Simulation summary

We ran MS0 on rhombohedral AuCa<sub>2</sub>O<sub>2</sub>Cl (space group R-3m) (-1% biaxial strain in the (0001) plane) and found that its mean atomic volume is 19 A^3/atom.

We ran rev-vdW-DF2 on monoclinic RuO<sub>4</sub> (space group C2/c) (+2% biaxial strain in the (001) plane, other dimensions held) (remark: doubtful) and found that its directional harmonic mean hole mass ⟨1/m<sub>h</sub>*⟩⁻¹ is 3.079 m0.

When monoclinic Sc<sub>6</sub>P<sub>4</sub>SeS (space group C2) (on the lattice of Sc6As4SeS) is calculated with WC, the near-Fermi-level density of states (DOS, window half-width ≈ 0.4 eV) is 0.344 states/eV per atom.

When monoclinic PdCu<sub>3</sub>Ca<sub>2</sub>Ge<sub>2</sub>P<sub>2</sub> (space group C2) (+2.4% biaxial strain in the (001) plane, other dimensions held) is calculated with PBEsol, the near-Fermi-level density of states (DOS, window half-width ≈ 0.2 eV) is 0.267 states/eV per atom, the energy difference ΔE with respect to the unstrained lattice is 12.23 meV per atom and the mean in-plane stress σ<sub>∥</sub> (positive = tensile) is 4.895 GPa.

When PuMn2 (space group P63/mmc) is calculated with LDA (remark: doubtful), the net magnetic moment μ is 0.8 μB per atom.

When orthorhombic SiSn (space group Pnnm) is calculated with GFN1-xTB (tight binding), the mean atomic volume is 27 A^3/atom.

When orthorhombic Pb<sub>4</sub>Mn (space group Fmmm) (+2% biaxial strain in the (001) plane) is calculated with CHGNet 0.3.0 (machine-learned potential) (remark: not the ground state), the mean atomic volume is 32 A^3/atom.

When tetragonal Pb<sub>5</sub>S<sub>2</sub>SeTe<sub>2</sub> (space group I4mm) (at 2 GPa) is calculated with r2SCAN, the relative change in volume ΔV/V<sub>0</sub> is -4.742 %.

When monoclinic PNO<sub>2</sub>F<sub>6</sub> (space group C2/m) (+2% biaxial strain in the (001) plane) is calculated with BLYP+D3(BJ), the mean atomic volume is 11 A^3/atom.

When GdC2 (I4/mmm) is measured, the formation enthalpy is -25 kcal/mol (298 K). When monoclinic GdC<sub>2</sub> (space group C2/c) is calculated with PET-OMat-S (machine-learned potential), the ΔH<sub>f</sub> is -0.3 eV/atom.

When trigonal SnTi<sub>2</sub>Se<sub>6</sub> (space group P-31m) (+2.4% shear strain between [11-20] and [1-100]) is calculated with LDA, the near-Fermi-level density of states (DOS, window half-width ≈ 0.2 eV) is 0.380 states/eV per atom.

We ran r2SCAN on rhombohedral SrHg<sub>4</sub>As<sub>2</sub> (space group R-3m) (-1.6% uniaxial strain along [11-20]) and found that its mean atomic volume is 25 A^3/atom.

When MoMnO4 (C2/m) is measured, the volume is 14.23 Å³/atom (diffraction). We ran PBEsol on wolframite-type MoMnO<sub>4</sub> and found that its mean atomic volume is 11 A^3/atom.

When tetragonal Sn<sub>2</sub>FeRhSr<sub>2</sub> (space group P-4m2) is calculated with SevenNet-0 (machine-learned potential) (remark: not the ground state), the mean atomic volume is 26 A^3/atom.

Measurements on BiO2 (C2/c) find an optical gap of 2.0 eV (at an unstated temperature). When tetragonal BiO<sub>2</sub> (space group P4<sub>2</sub>/mnm) is calculated with HSE06, the calculated VBM–CBM gap is 0.0 eV.

We ran PBEsol on IrCoZnGa (space group F-43m) and found that its elastic tensor component C<sub>44</sub> is 112.8 GPa, its Hill-averaged Poisson ratio is 0.327, its polycrystalline longitudinal elastic wave velocity v<sub>l</sub> is 5.109 km/s, its aggregate shear-wave velocity V<sub>S</sub> is 2.589 km/s and its Θ<sub>D</sub> (elastic) is 371.4 K.

Experiment gives C48H20Cl4 (P-1) a = 4.074, b = 14.151, c = 14.771 Å (single crystal, 200 K, single-crystal X-ray diffraction, on the paper's own axes). When C48H20Cl4 (space group P-1) (at 2 GPa) is calculated with r2SCAN+D3(BJ), the cell length b is 13.66 Å, the crystallographic density D<sub>x</sub> is 1.849 g/cm³, the average nearest-neighbor distance ⟨d<sub>NN</sub>⟩ is 1.239 Å, the shortest H–X distance (X in the first shell) is 1.070 Å, the maximum first-shell bond length around hydrogen is 1.083 Å and the relative change in volume ΔV/V<sub>0</sub> is -11.13 %.

We ran HSE06 on Ti7W6O30 (space group P3) and found that its mean atomic volume is 12 A^3/atom.

When monoclinic Zn<sub>2</sub>Sc<sub>3</sub>Si<sub>4</sub> (space group C2/m) is calculated with SevenNet-l3i5 (machine-learned potential), the Voigt–Reuss–Hill shear modulus is 25.92 GPa, the polycrystalline Young's modulus (Hill) is 70.83 GPa, the Hill-averaged Poisson ratio is 0.366, the polycrystalline longitudinal elastic wave velocity v<sub>l</sub> is 5.474 km/s, the aggregate shear-wave velocity V<sub>S</sub> is 2.517 km/s and the Θ<sub>D</sub> (elastic) is 328.1 K.

We ran r2SCAN+SOC on cubic AuPAs (space group P2<sub>1</sub>3) and found that its ΔH<sub>f</sub> is 0.0 eV/atom.

We ran MACE-MPA-0 (machine-learned potential) on tetragonal InMn<sub>2</sub>Ti (space group P4/mmm) and found that its softest optical mode frequency at q = 0 (negative if unstable) is 109.2 1/cm.

We ran PBEsol on Ga4NP2As (space group P3m1) (at 7.5 GPa) and found that its mean atomic volume is 17 A^3/atom.

We ran LDA on orthorhombic LuLaSi<sub>2</sub> (space group Amm2) and found that its near-Fermi-level density of states (DOS, window half-width ≈ 0.2 eV) is 0.714 states/eV per atom and its Fermi velocity averaged over the Fermi surface is 3.171 10⁵ m/s.

When orthorhombic Rh<sub>5</sub>Hf (space group Cmmm) (+3% biaxial strain in the (100) plane, other dimensions held) is calculated with PBEsol, the near-Fermi-level density of states (DOS, window half-width ≈ 0.2 eV) is 1.244 states/eV per atom, the energy difference ΔE with respect to the unstrained lattice is 41.42 meV per atom and the mean in-plane stress σ<sub>∥</sub> (positive = tensile) is 14.35 GPa.